Computed values

Within r2SCAN+rVV10, NdDyTe2 in R-3m is found to have a formation energy from the elements of -1.62 eV atom⁻¹. Ca6Si2O in P21/c was studied in r2SCAN+rVV10, where its formation energy from the elements equals -1.05 eV atom⁻¹. Within r2SCAN+rVV10, Sc2Ni2Sn in P4/mbm is found to have a formation energy from the elements of -0.61 eV atom⁻¹. Ba3Ho2O6 in I4/mmm was studied in r2SCAN, where its formation energy from the elements equals -3.28 eV atom⁻¹. Within HSE06, LaGd15Cu16O48 in R32 is found to have a formation energy from the elements of -1.94 eV atom⁻¹. low quartz (silica) (spin-restricted) was studied in HSE06, where its formation energy from the elements equals -2.92 eV atom⁻¹. Experiment gives SiO2 (P3121) a formation enthalpy of -910.9 kJ/mol (298 K, Kubaschewski thermochemical tables). AlIr2O6 in P42/mnm was studied in r2SCAN, where its formation energy from the elements equals -1.58 eV atom⁻¹. Within HSE06, Cd2ZnTe2Se in Imm2 is found to have a formation energy from the elements of -0.64 eV atom⁻¹. SmCuIn in P-62m was studied in r2SCAN, where its formation energy from the elements equals -0.49 eV atom⁻¹. Ca5CdO6 in C2/m was studied in r2SCAN, where its formation energy from the elements equals -2.91 eV atom⁻¹. ScTiN2 in I41/amd was studied in r2SCAN, where its formation energy from the elements equals -2.04 eV atom⁻¹. MnFe7 in I4/mmm was studied in r2SCAN, where its formation energy from the elements equals 0.06 eV atom⁻¹. Zn2Co3O8 in C2/m was studied in r2SCAN, where its formation energy from the elements equals -1.26 eV atom⁻¹. Within r2SCAN, NaBaMn4As4 in P4/mmm is found to have a formation energy from the elements of -0.77 eV atom⁻¹. Within r2SCAN, Sr4Zn3Ga in Pmm2 is found to have a formation energy from the elements of -0.26 eV atom⁻¹. Within HSEsol, Y2ZrO5 in Pnma is found to have a formation energy from the elements of -3.77 eV atom⁻¹. Ta2PtC in P63/mmc was studied in r2SCAN, where its formation energy from the elements equals -0.67 eV atom⁻¹. Within optB86b-vdW, 1T-nickel ditelluride in P-3m1 is found to have a formation energy from the elements of -0.23 eV atom⁻¹. In experiments on it, the formation enthalpy is -21 kcal/mol (298 K). Within r2SCAN, Ca7FeTa32O88 in C2 is found to have a formation energy from the elements of -3.17 eV atom⁻¹. PbMg15Ta8N24 in P1 was studied in r2SCANh, where its formation energy from the elements equals -1.19 eV atom⁻¹. Within r2SCAN+rVV10, Ge5Te6 in R-3m is found to have a formation energy from the elements of -0.04 eV atom⁻¹. Within r2SCAN, InTe3 in Im-3 is found to have a formation energy from the elements of -0.04 eV atom⁻¹. TiV2GeN in Cmcm (no spin) was studied in r2SCAN, where its formation energy from the elements equals -0.94 eV atom⁻¹. Within r2SCAN, Sc3Sb2Te in Immm is found to have a formation energy from the elements of -1.21 eV atom⁻¹. Pd4AuB in C2/m was studied in r2SCAN, where its formation energy from the elements equals -0.24 eV atom⁻¹. ZrTa3C4 in I4/mmm was studied in r2SCAN, where its formation energy from the elements equals -0.77 eV atom⁻¹. alpha-cesium molybdate in Pnma was studied in r2SCAN+rVV10, where its formation energy from the elements equals -2.32 eV atom⁻¹. Measurements on Cs2MoO4 (Pnma) find a formation enthalpy of -2.24 eV/atom (298 K, thermochemical tables). Within r2SCAN, Y2AsS in R-3m is found to have a formation energy from the elements of -2.07 eV atom⁻¹. Within r2SCAN, Ta2W3N6 in P63/mcm is found to have a formation energy from the elements of -0.73 eV atom⁻¹. Within r2SCAN+rVV10, Ti3CBi in Cmcm is found to have a formation energy from the elements of -0.61 eV atom⁻¹. Ba24Sr7ZnO32 in R3m was studied in r2SCAN0, where its formation energy from the elements equals -2.72 eV atom⁻¹. KCuO in I4/mmm was studied in r2SCAN+U, where its formation energy from the elements equals -1.15 eV atom⁻¹.